{"formula": "InAl5AsSb5", "sg": "P3m1, #156", "xc": "HSE06", "a [angstrom]": 4.357, "c-axis lattice parameter [angstrom]": 21.29, "mass density [g/cc]": 4.428, "mean nearest-neighbor separation [angstrom]": 2.633, "shortest Al nearest-neighbour distance [angstrom]": 2.457, "longest Al–X distance (X = first-shell neighbor) [angstrom]": 2.671}
{"formula": "Y2CuAgSn", "sg": "Amm2, #38", "case": "at 4 GPa", "xc": "r2SCAN", "a [angstrom]": 3.525, "b lattice parameter [angstrom]": 4.369, "c-axis lattice parameter [angstrom]": 13.91, "mass density [g/cc]": 7.253, "mean nearest-neighbor separation [angstrom]": 2.773, "shortest Ag nearest-neighbour distance [angstrom]": 2.589}
{"formula": "SrPbBr4", "sg": "P2/m, #10", "xc": "r²SCAN+rVV10", "a [angstrom]": 6.193, "b lattice parameter [angstrom]": 4.473, "c-axis lattice parameter [angstrom]": 7.765, "mass density [g/cc]": 4.743, "mean nearest-neighbor separation [angstrom]": 3.042, "average distance d_avg from Pb to the 6 nearest atoms [angstrom]": 3.043}
{"formula": "TaW3", "sg": "Immm, #71", "case": "+1% biaxial strain in the (001) plane", "xc": "r2SCAN", "a [angstrom]": 3.226, "b lattice parameter [angstrom]": 4.562, "c-axis lattice parameter [angstrom]": 8.970, "mass density [g/cc]": 18.43, "mean nearest-neighbor separation [angstrom]": 2.750, "shortest Ta nearest-neighbour distance [angstrom]": 2.788}
{"formula": "Nb2CN", "sg": "Pmmn, #59", "xc": "r2SCAN", "a [angstrom]": 3.152, "b lattice parameter [angstrom]": 4.426, "c-axis lattice parameter [angstrom]": 6.337, "mass density [g/cc]": 7.959, "mean nearest-neighbor separation [angstrom]": 2.187}
{"formula": "ZrCo2P2", "sg": "P-3m1, #164", "case": "+1% uniaxial strain along [11-20]", "xc": "r2SCAN", "a [angstrom]": 3.644, "c-axis lattice parameter [angstrom]": 6.031, "mass density [g/cc]": 6.447, "mean nearest-neighbor separation [angstrom]": 2.273, "shortest Co nearest-neighbour distance [angstrom]": 2.173, "longest Co–X distance (X = first-shell neighbor) [angstrom]": 2.187}
{"formula": "Cd3HgZn2Te6", "sg": "P3m1, #156", "case": "at 1 GPa", "xc": "HSE06", "a [angstrom]": 4.504, "c-axis lattice parameter [angstrom]": 22.18, "mass density [g/cc]": 6.114, "mean nearest-neighbor separation [angstrom]": 2.731, "shortest Zn nearest-neighbour distance [angstrom]": 2.645, "longest Zn–X distance (X = first-shell neighbor) [angstrom]": 2.714}
{"formula": "cubic CdSe", "sg": "F-43m, #216", "xc": "r2SCAN", "a [angstrom]": 6.138, "mass density [g/cc]": 5.497, "mean nearest-neighbor separation [angstrom]": 2.658, "average distance d_avg from Se to the 4 nearest atoms [angstrom]": 2.658, "observed": "a = 6.08 Å (zincblende, 300 K), density = 5.74 g/cm³ (zincblende, 300 K)"}
{"formula": "B2 VRu", "case": "-1% biaxial strain in the (111) plane", "xc": "r2SCAN", "a [angstrom]": 2.977, "mass density [g/cc]": 9.572, "mean nearest-neighbor separation [angstrom]": 2.566, "shortest V nearest-neighbour distance [angstrom]": 2.566, "longest V–X distance (X = first-shell neighbor) [angstrom]": 2.613, "strain along the (111) plane normal [%]": 1.033, "observed": "unstrained VRu (Pm-3m): a = 2.99 Å (diffraction)"}
{"formula": "HgGaSbTe", "sg": "R3m, #160", "xc": "r2SCAN", "a [angstrom]": 4.452, "c-axis lattice parameter [angstrom]": 22.31, "mass density [g/cc]": 6.759, "mean nearest-neighbor separation [angstrom]": 2.684}
{"formula": "W2IrRh", "sg": "I4/mmm, #139", "xc": "r2SCAN", "a [angstrom]": 3.888, "c-axis lattice parameter [angstrom]": 7.806, "mass density [g/cc]": 18.65, "mean nearest-neighbor separation [angstrom]": 2.749}
{"formula": "wurtzite-derived Mg2SbN3", "case": "-0.8% uniaxial strain along [001]", "xc": "r2SCAN", "a [angstrom]": 10.28, "b lattice parameter [angstrom]": 5.905, "c-axis lattice parameter [angstrom]": 5.314, "mass density [g/cc]": 4.374, "mean nearest-neighbor separation [angstrom]": 2.007, "shortest N nearest-neighbour distance [angstrom]": 1.955}
{"formula": "Zn2Ga2Sn2BiSb5", "sg": "C2", "xc": "r2SCAN", "a [angstrom]": 6.318, "b lattice parameter [angstrom]": 18.79, "c-axis lattice parameter [angstrom]": 6.318, "mass density [g/cc]": 5.869, "mean nearest-neighbor separation [angstrom]": 2.691, "β (conventional cell) [°]": 90.37}
{"formula": "Ni2AuGa", "sg": "P4/mmm", "xc": "r2SCAN", "a [angstrom]": 3.804, "c-axis lattice parameter [angstrom]": 3.571, "mass density [g/cc]": 12.34, "mean nearest-neighbor separation [angstrom]": 2.609}
{"formula": "CsLaSeTe", "sg": "R3m, #160", "xc": "r2SCAN", "a [angstrom]": 4.616, "c-axis lattice parameter [angstrom]": 26.01, "mass density [g/cc]": 4.964, "mean nearest-neighbor separation [angstrom]": 3.272}
{"formula": "Sr2CuO3", "sg": "Immm", "case": "+2.4% biaxial strain in the (001) plane", "xc": "r2SCAN", "a [angstrom]": 3.594, "b lattice parameter [angstrom]": 4.023, "c-axis lattice parameter [angstrom]": 12.41, "mass density [g/cc]": 5.308, "mean nearest-neighbor separation [angstrom]": 2.117, "shortest O nearest-neighbour distance [angstrom]": 1.914, "observed": "Sr2CuO3 (orthorhombic, linear Cu-O chains, Immm): a = 12.709, b = 3.914, c = 3.499 Å (powder X-ray diffraction, on the paper's own axes)"}